YSc4InN6 [Cm]
functional: revTPSS
calculated widest band gap in the vicinity of the Fermi level: 0.676 eV
calculated ε(lowest unoccupied) − ε(highest occupied): 0.676 eV

WMoS2Se2 [P3m1]
functional: r²SCAN+D3(BJ)
calculated widest band gap in the vicinity of the Fermi level: 0.816 eV
calculated ε(lowest unoccupied) − ε(highest occupied): 0.816 eV
experiment: WMoS2Se2 (alloy, P63/mmc): optical gap = 1.74 eV (nanostructure, UV-Vis absorbance)

monoclinic Ge₅Si₃ [Cm]
functional: r²SCAN
calculated widest band gap in the vicinity of the Fermi level: 0.477 eV
calculated ε(lowest unoccupied) − ε(highest occupied): 0.477 eV

rhombohedral In₂AlGaO₆ [R3], neutral In on the Al site, 40-atom supercell
functional: HSE06@PBE
calculated widest band gap in the vicinity of the Fermi level: 3.342 eV
calculated ε(lowest unoccupied) − ε(highest occupied): 3.342 eV

orthorhombic SnGeO₄ [Cmmm], neutral Ge monovacancy, 24-atom supercell
functional: r²SCAN+D3(BJ)-ATM
calculated widest band gap in the vicinity of the Fermi level: 2.088 eV
calculated ε(lowest unoccupied) − ε(highest occupied): 0.000 eV

tetragonal AgGaSeS [P4̄], Hg incorporated on the Ga sublattice (next to 4 S), 1/8 substitution
functional: LDA
calculated widest band gap in the vicinity of the Fermi level: 0.372 eV
calculated ε(lowest unoccupied) − ε(highest occupied): 0.000 eV
experiment: AgGaSeS (alloy, I-42d): band gap = 2.33 eV (nanostructure, UV-vis absorption edge extrapolation)

MoSe2, Nb substituting for Mo in a sheet, 14.3% Nb
functional: HSE06
remark: doubtful: the cells may be in different spin or electronic states, so their differences needn't come from the stated change
calculated widest band gap in the vicinity of the Fermi level: 1.579 eV

cubic Be₄TeO₇ [F4̄3m], neutral Be monovacancy, 48-atom supercell
functional: revPBE
calculated widest band gap in the vicinity of the Fermi level: 0.935 eV
calculated ε(lowest unoccupied) − ε(highest occupied): 0.000 eV

CaCd2P2 [P-3m1]
functional: PBE+D3(BJ)
calculated widest band gap in the vicinity of the Fermi level: 1.100 eV
calculated ε(lowest unoccupied) − ε(highest occupied): 1.100 eV
experiment: band gap = 1.58 eV (powder, photoluminescence)

rhombohedral boron subphosphide (B₆P) [R3̄m], neutral interstitial O atom, 28-atom supercell
functional: WC
calculated widest band gap in the vicinity of the Fermi level: 2.222 eV
calculated ε(lowest unoccupied) − ε(highest occupied): 2.222 eV
experiment: undoped B6P (boron carbide type, R-3m): band gap = 3.3 eV (300 K, indirect, E perpendicular to c, optical absorption)

NaCl-type lithium bromide, neutral Br monovacancy, 54-atom supercell
functional: HSE06
calculated widest band gap in the vicinity of the Fermi level: 3.814 eV
calculated ε(lowest unoccupied) − ε(highest occupied): 1.052 eV
total spin magnetic moment of the cell: 1 μ_B
max. atomic spin moment ms: 0.007 μ_B
experiment: undoped LiBr (Fm-3m): band gap = 7.6 eV

ScGaO3 [R3c], Si substituting for Ga, 1 in 8
functional: GGA-PBE
calculated widest band gap in the vicinity of the Fermi level: 3.266 eV
calculated ε(lowest unoccupied) − ε(highest occupied): 0.000 eV

Be2Al3GaO8 [Pm]
functional: HSEsol
calculated widest band gap in the vicinity of the Fermi level: 5.433 eV
calculated ε(lowest unoccupied) − ε(highest occupied): 5.433 eV

M'-yttrium tantalate, neutral O monovacancy (3-fold site), 24-atom supercell
functional: r²SCAN+rVV10
calculated widest band gap in the vicinity of the Fermi level: 2.950 eV
calculated ε(lowest unoccupied) − ε(highest occupied): 1.410 eV
experiment: YTaO4 (P2/c): optical gap = 5.1 eV (at an unstated temperature, from absorption and luminescence, on a powder)

orthorhombic tantalum pentoxide (Ta₂O₅) [Cmmm], Hf incorporated on the Ta sublattice, 1/8 substitution
functional: GGA-PBE
calculated widest band gap in the vicinity of the Fermi level: 2.241 eV
calculated ε(lowest unoccupied) − ε(highest occupied): 0.000 eV
experiment: undoped Ta2O5 (Amm2): band gap = 4.0 eV (powder, diffuse reflectance)

4H-zinc sulfide [P6₃mc], P incorporated on the S sublattice (site 2 of 2), 1/16 substitution
functional: GGA-PBE
calculated widest band gap in the vicinity of the Fermi level: 2.099 eV
calculated ε(lowest unoccupied) − ε(highest occupied): 0.000 eV
experiment: undoped ZnS (4H, P63mc): band gap = 3.85 eV

alpha-manganese(III) oxide [Ia3̄]
functional: GGA-PBEsol
calculated widest band gap in the vicinity of the Fermi level: 0.265 eV
calculated ε(lowest unoccupied) − ε(highest occupied): 0.000 eV
experiment: Mn2O3 (Ia-3): band gap = 1.4 eV (film, optical absorptance)

monoclinic Sn₄S₇Se [Cm], As incorporated on the S sublattice (site 3 of 7), 7.14% As doping
functional: HSE06
calculated widest band gap in the vicinity of the Fermi level: 0.611 eV
calculated ε(lowest unoccupied) − ε(highest occupied): 0.000 eV
total spin magnetic moment of the cell: 1 μ_B
max. atomic spin moment ms: 0.276 μ_B

wurtzite aluminum phosphide, neutral Al monovacancy, 48-atom supercell
functional: GGA-PBEsol
remark: doubtful: the moment doesn't fit the electron count, so bands are partly filled on this k-mesh
calculated widest band gap in the vicinity of the Fermi level: 1.482 eV
calculated ε(lowest unoccupied) − ε(highest occupied): 0.000 eV
experiment: undoped AlP (F-43m): band gap = 2.42 eV (298 K)

monoclinic InGa₃O₆ [Cm], neutral In on the Ga site (site 2 of 3), 30-atom supercell
functional: TPSS
calculated widest band gap in the vicinity of the Fermi level: 1.996 eV
calculated ε(lowest unoccupied) − ε(highest occupied): 1.996 eV
experiment: (In0.25Ga0.75)2O3 (alloy): band gap = 4.55 eV (film)

rhombohedral MgZnSe₂ [R3̄m], Al incorporated on the Zn sublattice, 1/7 substitution
functional: GGA-PBEsol
calculated widest band gap in the vicinity of the Fermi level: 0.296 eV
calculated ε(lowest unoccupied) − ε(highest occupied): 0.000 eV

monoclinic Ga₅Al₂PAs₆ [Cm], Te incorporated on the As sublattice (site 5 of 6), 1/18 substitution
functional: GGA-PBEsol
calculated widest band gap in the vicinity of the Fermi level: 0.583 eV
calculated ε(lowest unoccupied) − ε(highest occupied): 0.000 eV

tetragonal Tl₂CdGeTe₄ [I4̄2m], Pb incorporated on the Tl sublattice, 25% Pb doping
functional: r²SCAN
calculated widest band gap in the vicinity of the Fermi level: 0.547 eV
calculated ε(lowest unoccupied) − ε(highest occupied): 0.000 eV

BiSbTe₃, neutral Sb monovacancy in a sheet, 20-atom supercell
functional: PBE+rVV10L
remark: doubtful: the moment doesn't fit the electron count, so bands are partly filled on this k-mesh
calculated widest band gap in the vicinity of the Fermi level: 0.966 eV
calculated ε(lowest unoccupied) − ε(highest occupied): 0.000 eV